First-principles data

HSEsol gives Pt1 S6 V1 Zr1 (space group P3m1) a maximum local spin moment of 1.287 μB.
HISS gives MgMn2HgTe4 (space group Pm) (remark: not the ground state) a maximum local spin moment of 4.705 μB.
r2SCAN predicts that Ce1 Cl6 Cs1 Na2 (space group R3) has a maximum local spin moment of 0.994 μB.
HSE06 gives F6 Ni1 Sn1 (space group R-3) a maximum local spin moment of 1.818 μB.
LAK gives Cr1 F6 Ni1 (space group R-3) a maximum local spin moment of 2.051 μB.
In experiments on Cr1 Cu1 O2 (R-3m) at ambient pressure, the ordered moment is 2.8 μB (single crystal, for Cr, 5 K, neutron diffraction). LDA predicts that Cr1 Cu1 O2 (space group Cmcm) (at 4.5 GPa) has a maximum local spin moment of 2.774 μB.
PBEsol+SOC gives F6 N1 O2 Pt1 (space group Cmmm) a maximum local spin moment of 0.228 μB and a largest orbital moment magnitude on any atom of 0.321 μB.
HISS predicts that Sr2MnI6 (space group P-31m) has a maximum local spin moment of 4.763 μB.
r2SCAN+D3(BJ)-ATM predicts that Cl4 O4 Sc3 V1 (space group Fmm2) has a maximum local spin moment of 1.634 μB.
LDA+U gives Ag1 Cu1 F6 (space group P312) (remark: doubtful: a missing or small moment may come from starting with too little spin, or none) a maximum local spin moment of 0.000 μB.
Experiment gives Mo1 O5 V1 (P4/n) an ordered moment of 0.41 μB (for V, 2 K, neutron powder diffraction). r2SCAN+D3(BJ) gives Mo1 O5 V1 (space group P4/n) a maximum local spin moment of 0.723 μB.
LDA (VWN) gives Mg4 O5 V1 (space group I4/m) (remark: not the ground state) a maximum local spin moment of 2.403 μB.